Simulation summary

Formula, Symmetry, System, Method, Remark, Incompressibility [GPa], lab value
hexagonal Hf₂N₄NbZr, "P6̄m2, #187", -, PET-MAD-S 1.6 (machine-learned potential), -, 231, -
cubic Nb₃Si, "Pm3̄n, #223", on the lattice of Mo3Si, PET-OMat-S (machine-learned potential), -, 321, -
KNaSe, P4/nmm, on the lattice of NaAgSe, GGA-PBEsol, -, 68, -
monoclinic Ag₃In₃PbSb, "Pm, #6", -, PET-MAD-S 1.6 (machine-learned potential), -, 55, -
tetragonal CaPd₅Se, "P4/mmm, #123", -, GGA-PBEsol, -, 130, -
monoclinic ordered CoSi₀.₂₅Ge₀.₇₅, "Pm, #6", -, PET-OMat-S (machine-learned potential), -, 157, -
cubic O₆PbSrTi₂, "Fm3̄m, #225", -, MACE-MPA-0 (machine-learned potential), -, 174, -
orthorhombic Fe₂Ni, "Cmcm, #63", -, MEAM (force field), doubtful: it relaxed to a cell whose proportions differ from the given one's by over 8%, 172, "Fe2Ni (alloy, Fm-3m): bulk modulus 101.6 GPa (298 K, adiabatic)"
monoclinic Mg₆STe₅, "Cm, #8", -, PET-OMat-S (machine-learned potential), -, 36, -
cubic CdF₈Sr₃, "Pm3̄m, #221", -, GGA-PBE, -, 72, -
orthorhombic O₆PbRu₂Sr, "Pmn2₁, #31", -, SevenNet-l3i5 (machine-learned potential), -, 165, -
B1 cadmium sulphide, -, -, CHGNet 0.3.0 (machine-learned potential), -, 75, CdS (P63mc): bulk modulus 59 GPa
InGaPSb, Pmm2, on the lattice of InGaAsSb, GGA-PBEsol, -, 44, -
tetragonal Bi₂CaCoFe, "I4̄m2, #119", -, PET-OMat-S (machine-learned potential), -, 56, -
CaF2-type nickel disilicide, -, -, optB88-vdW, -, 132, -
tetragonal MoN₄Ti₂Zr, "P4/mmm, #123", -, MACE-MPA-0 (machine-learned potential), -, 244, -
orthorhombic ordered CsAuBr₁.₅Cl₁.₅, "Fmm2, #42", -, PET-OMAD-S (machine-learned potential), -, 15, -
ScInN2, R-3m, -, SevenNet-0 (machine-learned potential), -, 168, -
hexagonal GaGdGe, "P6̄m2, #187", -, MACE-MPA-0 (machine-learned potential), -, 76, -
monoclinic O₇SiY₂Zr, "Cm, #8", -, MACE-MPA-0 (machine-learned potential), -, 101, -
PbGa2H2, P-3m1, -, PET-OMat-S (machine-learned potential), -, 40, -
hexagonal AgC₂KMo₂, "P6̄m2, #187", -, SevenNet-l3i5 (machine-learned potential), -, 95, -
trigonal In₃P₂Sb, "P3m1, #156", -, GGA-PBEsol, -, 57, -
cubic GeO₃Sn, "Pm3̄m, #221", -, GGA-PBE, -, 153, -